Calculated properties

Formula	Space group	System	Functional	Result	observed
rhombohedral ordered Cd₀.₇₅Zn₀.₂₅S₀.₂₅Te₀.₇₅	R3m	-	r²SCAN	unit-cell parameter a 4.433 Å; c lattice constant 43.65 Å; mass density 5.483 g/cc; mean NN distance 2.660 Å	-
rhombohedral Pb₃CdSSe₃	R3m	-	r²SCAN	unit-cell parameter a 4.239 Å; c lattice constant 41.63 Å; mass density 7.713 g/cc; mean NN distance 2.970 Å	-
rock salt caesium fluoride	Fm3̄m	-	r²SCAN	unit-cell parameter a 6.014 Å; mass density 4.638 g/cc; mean NN distance 3.007 Å; shortest F nearest-neighbour distance 3.007 Å; longest F bond length in the first coordination shell 3.007 Å	a = 6.01 Å (rock-salt, 298 K), density 4.65 g/cm³
hexagonal ScMnPb	P6₃/mmc	-	r²SCAN	unit-cell parameter a 4.775 Å; c lattice constant 6.291 Å; mass density 8.209 g/cc; mean NN distance 2.887 Å	-
monoclinic BaSF	C2/m	-	HSE06	unit-cell parameter a 6.113 Å; lattice parameter b 6.213 Å; c lattice constant 7.448 Å; mass density 4.545 g/cc; mean NN distance 2.465 Å; β (conventional cell) 103.3 degrees	a = 6.101 Å (single crystal, 293 K, single-crystal X-ray diffraction, on the paper's own axes)
tetragonal ScCo₂NiC	P4/mmm	-	r²SCAN	unit-cell parameter a 3.760 Å; c lattice constant 3.881 Å; mass density 7.067 g/cc; mean NN distance 2.048 Å; mean bond length at the Sc site for 12-fold coordination 2.688 Å	-
tetragonal Pd₂AuAl	P4/mmm	-	r²SCAN	unit-cell parameter a 2.930 Å; c lattice constant 7.058 Å; mass density 11.97 g/cc; mean NN distance 2.649 Å	-
trigonal Ga₂BP₃	P3m1	uniaxially strained by +1.2% along [0001]	r²SCAN	unit-cell parameter a 3.639 Å; c lattice constant 9.139 Å; mass density 3.852 g/cc; mean NN distance 2.168 Å; shortest P nearest-neighbour distance 1.972 Å; longest P bond length in the first coordination shell 2.370 Å	-
tetragonal ordered YSc₀.₅In₀.₅N₂	P4mm	(001)-plane biaxial strain: +1%	r²SCAN	unit-cell parameter a 3.412 Å; c lattice constant 9.372 Å; mass density 5.989 g/cc; mean NN distance 2.274 Å; shortest Sc nearest-neighbour distance 2.196 Å; longest Sc bond length in the first coordination shell 2.413 Å	-
tetragonal TaRu₅Si₄	P4/mmm	(110)-plane biaxial strain: +0.75%	r²SCAN	unit-cell parameter a 2.912 Å; c lattice constant 15.43 Å; mass density 10.13 g/cc; mean NN distance 2.507 Å; shortest Ru nearest-neighbour distance 2.446 Å; longest Ru bond length in the first coordination shell 2.912 Å	-
tetragonal Ta₂CrIr	P4/mmm	(001)-plane biaxial strain: -1.2%	r²SCAN	unit-cell parameter a 3.098 Å; c lattice constant 6.338 Å; mass density 16.54 g/cc; mean NN distance 2.673 Å; shortest Ta nearest-neighbour distance 2.641 Å; longest Ta bond length in the first coordination shell 3.388 Å	-
orthorhombic Li₂GeTe₃	Imm2	-	HSE06	unit-cell parameter a 4.272 Å; lattice parameter b 13.16 Å; c lattice constant 6.441 Å; mass density 4.304 g/cc; mean NN distance 2.617 Å	-
trigonal Ba₅Ta₄O₁₅	P3̄m1	uniaxially strained by +0.8% along [11̄00]	HSE06	unit-cell parameter a 5.822 Å; c lattice constant 11.84 Å; mass density 7.929 g/cc; mean NN distance 2.090 Å; shortest Ta nearest-neighbour distance 1.846 Å; longest Ta bond length in the first coordination shell 2.085 Å	unstrained Ba5Ta4O15 (Ba5Ta4O15 type, P-3m1): a = 5.79, c = 11.75 Å
CaCl2-type germanium(IV) oxide	-	pressure: 4.5 GPa	r²SCAN	unit-cell parameter a 4.380 Å; lattice parameter b 4.377 Å; c lattice constant 2.862 Å; mass density 6.333 g/cc; mean NN distance 1.871 Å; average Ge-site bond length (6 nearest neighbors) 1.877 Å	GeO2 (phase not stated) at ambient pressure: density 4.25 g/cm³
trigonal CaBiAsO₆	P312	-	r²SCAN	unit-cell parameter a 5.204 Å; c lattice constant 5.027 Å; mass density 5.915 g/cc; mean NN distance 1.939 Å; shortest Ca nearest-neighbour distance 2.401 Å; longest Ca bond length in the first coordination shell 2.401 Å	-
LaYRu2Co2B4	C222	+0.75% uniaxial strain along [100]	r²SCAN	unit-cell parameter a 5.371 Å; lattice parameter b 9.765 Å; c lattice constant 5.329 Å; mass density 7.024 g/cc; mean NN distance 2.257 Å; shortest Co nearest-neighbour distance 2.051 Å	-
SrMg2TeO6	R-3	at 5 GPa	r²SCAN	unit-cell parameter a 5.498 Å; c lattice constant 14.04 Å; mass density 4.876 g/cc; mean NN distance 1.983 Å; shortest Sr nearest-neighbour distance 2.443 Å; longest Sr bond length in the first coordination shell 2.443 Å	-
cubic NbRhSb	F4̄3m	-	r²SCAN	unit-cell parameter a 6.183 Å; mass density 8.924 g/cc; mean NN distance 2.677 Å	-
NiMoO3	R-3	+1% biaxial strain in the (0001) plane	r²SCAN	unit-cell parameter a 4.914 Å; c lattice constant 14.74 Å; mass density 6.550 g/cc; mean NN distance 1.968 Å; shortest Ni nearest-neighbour distance 1.960 Å; longest Ni bond length in the first coordination shell 2.124 Å	-
orthorhombic perovskite yttrium indate	-	-	HSE06	unit-cell parameter a 5.780 Å; lattice parameter b 8.145 Å; c lattice constant 5.471 Å; mass density 6.491 g/cc; mean NN distance 2.162 Å; shortest In nearest-neighbour distance 2.124 Å	-
trigonal SrMgAu₂Ga₂	P3̄m1	-	r²SCAN	unit-cell parameter a 4.454 Å; c lattice constant 7.486 Å; mass density 8.334 g/cc; mean NN distance 2.773 Å	-
trigonal Ga₂AlP₃	P3m1	(0001)-plane biaxial strain: +1%	r²SCAN	unit-cell parameter a 3.898 Å; c lattice constant 9.409 Å; mass density 3.478 g/cc; mean NN distance 2.366 Å; shortest Al nearest-neighbour distance 2.367 Å; longest Al bond length in the first coordination shell 2.377 Å	-
tetragonal TiZn₂Si	P4/mmm	-	r²SCAN	unit-cell parameter a 3.760 Å; c lattice constant 3.965 Å; mass density 6.122 g/cc; mean NN distance 2.659 Å	-
monoclinic ordered Zn₀.₅Cd₀.₂₅Hg₀.₂₅S₀.₇₅Se₀.₂₅	Pm	(001)-plane biaxial strain: -1.2%	HSE06	unit-cell parameter a 6.568 Å; lattice parameter b 3.964 Å; c lattice constant 7.122 Å; mass density 5.543 g/cc; mean NN distance 2.413 Å; shortest Cd nearest-neighbour distance 2.538 Å	-
rhombohedral indium gallium zinc oxide	R3m	(112̄0)-plane biaxial strain: -3%	r²SCAN	unit-cell parameter a 3.275 Å; c lattice constant 25.03 Å; mass density 6.524 g/cc; mean NN distance 1.956 Å; shortest In nearest-neighbour distance 2.141 Å; longest In bond length in the first coordination shell 2.203 Å	InGaZnO4 (R-3m): density 6.1 g/cm³ (single crystal, epitaxial film, X-ray reflectivity)
trigonal caesium aluminium molybdate	P3̄m1	-	HSE06	unit-cell parameter a 5.561 Å; c lattice constant 8.356 Å; mass density 3.559 g/cc; mean NN distance 1.886 Å	a = 5.551, c = 8.037 Å (295 K)
HfRh4Zn2Ga	P4/mmm	-	r²SCAN	unit-cell parameter a 4.292 Å; c lattice constant 6.165 Å; mass density 11.56 g/cc; mean NN distance 2.621 Å	-
wurtzite CdSe	P63mc	-0.8% biaxial strain in the (11-20) plane	r²SCAN	unit-cell parameter a 4.327 Å; c lattice constant 7.028 Å; mass density 5.530 g/cc; mean NN distance 2.650 Å; shortest Cd nearest-neighbour distance 2.650 Å; longest Cd bond length in the first coordination shell 2.655 Å	unstrained CdSe (cadmoselite, wurtzite type, P63mc): density 5.66 g/cm³ (X-ray density); unstrained CdSe (wurtzite, P63mc): a = 4.3, c = 7.011 Å (powder, X-ray total scattering PDF refinement)
orthorhombic zirconium disilicide	Cmcm	uniaxially strained by +1.5% along [100]	r²SCAN	unit-cell parameter a 3.744 Å; lattice parameter b 14.79 Å; c lattice constant 3.655 Å; mass density 4.837 g/cc; mean NN distance 2.581 Å; shortest Si nearest-neighbour distance 2.393 Å	ZrSi2 (Cmcm): a = 3.72, b = 14.76, c = 3.67 Å (diffraction, on the paper's own axes); unstrained ZrSi2 (orthorhombic, Cmcm): density 4880 kg/m³
rhombohedral Hf₂NbMo₃	R3̄m	-	r²SCAN	unit-cell parameter a 5.351 Å; c lattice constant 13.32 Å; mass density 11.12 g/cc; mean NN distance 2.836 Å	-
rhombohedral tellurium disulfide	R3̄m	(0001)-plane biaxial strain: -3%	HSE06+D3	unit-cell parameter a 3.658 Å; c lattice constant 18.75 Å; mass density 4.396 g/cc; mean NN distance 2.630 Å; shortest S nearest-neighbour distance 2.630 Å; longest S bond length in the first coordination shell 2.630 Å	-
Ga4Al2As5Sb	P3m1	-	r²SCAN	unit-cell parameter a 4.055 Å; c lattice constant 20.10 Å; mass density 4.811 g/cc; mean NN distance 2.476 Å	-